Calculated properties

LuInO3 (space group R-3)
functional: r²SCAN
formation energy: -2.81 eV/atom

Mg₆SSe₅ (space group #12)
functional: derived from AMSET without the carriers' screening of phonons (r2SCAN's bands fitted to HSE06's, with spin-orbit coupling), and from the phonons' Boltzmann equation (r2SCAN)
peak figure of merit with electrons at 900 K for the lattice scaled from 300 K: 0.454

Ag₂ClNO₃ (space group #62)
functional: BSE on r2SCAN
linear dichroism of the O K edge: 4.098 Mb
depth of the O K edge's first peak under the conduction band by the Bethe-Salpeter equation: 3.0 eV

chalcopyrite CuGaTe2 (space group I-42d)
functional: Boltzmann equation in r2SCAN+rVV10
share of the lattice thermal conductivity that is tunnelling between modes at 300 K by the Boltzmann equation in r2SCAN: 1.21 %
ratio of the best direction's lattice thermal conductivity to the worst's at 300 K by the Boltzmann equation in r2SCAN: 1.01
lattice thermal conductivity in its worst direction at 300 K by the Boltzmann equation in r2SCAN: 13.06 W/(m K)
mean width of the phonons, as a share of their frequency, at 300 K by the Boltzmann equation in r2SCAN: 0.99 %
mean lattice thermal conductivity at 300 K by the Boltzmann equation in r2SCAN: 13.09 W/(m K)
mean lattice thermal conductivity in r2SCAN with dispersion forces at 300 K in grains of 20 nm: 2.65 W/(m K)
experiment: thermal conductivity 5.5 W/(m K) (polycrystal, 97% dense, 300 K, absolute steady-state method)